DFT-r2SCAN gives Be2Zn3CdSe2Te4 (C2) (-2% uniaxial strain along [100]) (remark: without LO-TO splitting) a highest optical phonon frequency at Γ of 462 1/cm.
MACE-MPA-0 (machine-learned potential) predicts that CsNaPdO2 (C2/m) (remark: without LO-TO splitting) has a highest optical phonon frequency at Γ of 489 1/cm.
HISS+SOC predicts that hR24-WB3 (R-3m) (remark: without LO-TO splitting) has a highest optical phonon frequency at Γ of 1020 1/cm.
DFT-HSE06 predicts that HgWO₄ (I4₁/a) (remark: without LO-TO splitting) has a highest optical phonon frequency at Γ of 929 1/cm. As measured, HgWO4 (C2/c) has a highest zone-centre phonon of 924 cm⁻¹ (powder, Raman scattering at ambient pressure).
HSE03 predicts that YRh (P6₃/mmc) (remark: without LO-TO splitting) has a highest optical phonon frequency at Γ of 192 1/cm.
PET-OMat-S (machine-learned potential) predicts that Rb₂HgSiSe₄ (I4̄2m) (using the K₂HgSiSe₄ cell parameters) (remark: without LO-TO splitting) has a highest optical phonon frequency at Γ of 387 1/cm.
DFT-PBEsol predicts that FePt₂Rh (I4̄m2) (at 4 GPa) (remark: without LO-TO splitting) has a highest optical phonon frequency at Γ of 214 1/cm.
DFT-PBEsol gives Pd7Ga (Fm-3m) (on the lattice of Pd7Sn) (remark: without LO-TO splitting) a highest optical phonon frequency at Γ of 224 1/cm.
DFT-r2SCAN gives HfNi₅ (Cmmm) (remark: without LO-TO splitting) a highest optical phonon frequency at Γ of 266 1/cm.
HISS gives TaPd₂Pt (P4/mmm) (using the VPd₂Pt cell parameters) (remark: without LO-TO splitting) a highest optical phonon frequency at Γ of 217 1/cm.
PET-OMAD-S (machine-learned potential) gives Ti2NbAl5 (I4/mmm) (remark: without LO-TO splitting) a highest optical phonon frequency at Γ of 331 1/cm.
PET-MAD-S 1.6 (machine-learned potential) gives BaB₂SiO₆ (R3̄) (remark: without LO-TO splitting) a highest optical phonon frequency at Γ of 1250 1/cm.